Simulation summary

Calculations on orthorhombic Ni4VGeO8 (No. 44) with PBE+U yield a lattice parameter along the a axis of 5.933 Å, a b lattice parameter of 5.946 Å and a unit cell dimension c of 8.261 Å.
With PET-MAD-S 1.6 (machine-learned potential), we obtain for monoclinic InGaAsSb (No. 8) (remark: doubtful: it includes the strain energy of another functional's geometry) an E_form of -0.26 eV atom⁻¹.
With PBE0@PBE, we obtain for orthorhombic Li2AgAlN2 (No. 31) a calculated direct band gap of 2.170 eV.
With DFT (r2SCAN), we obtain for tetragonal MgSnO2 (No. 99) (remark: doubtful) a hole conductivity effective mass (directional harmonic mean) of 2.833 m_0.
Calculations on trigonal Sr3Hf2SnO9 (No. 164) (ε_biax = -0.8% in the (0001) plane) with PET-OMAD-S (machine-learned potential) yield a mean atomic volume of 13.5 Å³/atom.
Calculations on orthorhombic TiTaSiGe (No. 47) with DFT (PBE) yield an E_form of -0.32 eV atom⁻¹.
With DFT (PBEsol), we obtain for rhombohedral ordered Hg0.8Zn0.2Se (No. 160) a mean atomic volume of 27.6 Å³/atom.
With rigid-ion Morse (force field), we obtain for tetragonal Sr2ZrSnO6 (No. 87) (ε_biax = -1% in the (110) plane) an E_strain of 3.215 meV atom⁻¹ and an average in-plane normal stress (+ tensile, − compressive) of -3.849 GPa.
With rigid-ion Morse (force field), we obtain for orthorhombic Sc2ZrO5 (No. 36) (remark: without LO-TO splitting) an ω_max(Γ) of 894 cm^-1.
With DFT (PBE), we obtain for orthorhombic TlBiBr4 (No. 65) a calculated direct band gap of 1.259 eV.
Calculations on MoRu3 (P63/mmc) (+1.5% biaxial strain in the (0001) plane) with SevenNet-l3i5 (machine-learned potential) yield a mean atomic volume of 14.6 Å³/atom.
Calculations on orthorhombic InGa2AlSb4 (No. 25) with SevenNet-0 (machine-learned potential) yield a Debye temperature from elastic constants of 180.0 K.
With PET-OMat-S (machine-learned potential), we obtain for orthorhombic YScInN3 (No. 44) a polycrystalline shear modulus in the Voigt-Reuss-Hill approximation of 93.89 GPa, an aggregate Young's modulus Y (VRH) of 235.9 GPa, a polycrystalline Poisson's ratio ν (Hill average) of 0.256, a longitudinal sound velocity vl (polycrystalline) of 6.839 km s⁻¹, a speed of sound (shear waves, polycrystal) of 3.915 km s⁻¹ and a Debye temperature from elastic constants of 548.9 K.
Calculations on hexagonal Au2Ge (No. 194) (lattice parameters set to Au2In values) with DFT (PBEsol) yield a calculated electronic band gap of 0.00 eV.
With r2SCAN+D3(BJ), we obtain for trigonal Sn2GeSe6 (No. 162) (remark: without LO-TO splitting) an ω_max(Γ) of 267 cm^-1.
Calculations on ZnO with DFT (PBEsol) yield a mean atomic volume of 11.9 Å³/atom. In experiments on it, the volume is 11.80 Å³/atom (diffraction).
With SevenNet-0 (machine-learned potential), we obtain for SnSi3O8 (C2) a bulk modulus B of 12 GPa.
With GW (G0W0@PBE), we obtain for trigonal YAl5N6 (No. 164) a calculated direct band gap of 2.125 eV.
With DFT (PBEsol), we obtain for L12 PtNi3 (No. 221) (lattice parameters set to PtCu3 values) a Debye temperature from elastic constants of 380.5 K.
Calculations on Co3Sn2S2 (R-3m) (no spin) with PBE+D2 (remark: doubtful: it includes the strain energy of another functional's geometry) yield a ΔE vs. the FM-initialized calculation of 10.85 meV per Co atom.
Calculations on tetragonal K2TaNbO6 (No. 99) (-1.5% [100] uniaxial strain) with DFT (PBE) yield an E_strain of 3.027 meV atom⁻¹ and a σ (uniaxial, tension positive) of -4.721 GPa.
Calculations on rhombohedral TlAlSSe (No. 160) (ε_biax = +0.75% in the (0001) plane) with DFT (PBEsol) yield a lattice parameter along the a axis of 3.683 Å, a unit cell dimension c of 22.47 Å, a density of 6.462 g cm⁻³, an avg. NN distance rNN of 2.676 Å, a shortest Se nearest-neighbour distance of 2.565 Å and a distance from Se to its farthest first-shell neighbor of 2.565 Å.
Calculations on hexagonal ordered Cd0.125Mg0.875 (No. 187) with DFT (LDA) (remark: doubtful) yield a density of states within about 0.2 eV of the Fermi energy of 0.313 states/eV per atom.
With DFT (r2SCAN), we obtain for trigonal CdHgSeTe (No. 156) (ε_biax = -2% in the (0001) plane) a calculated electronic band gap of 0.00 eV.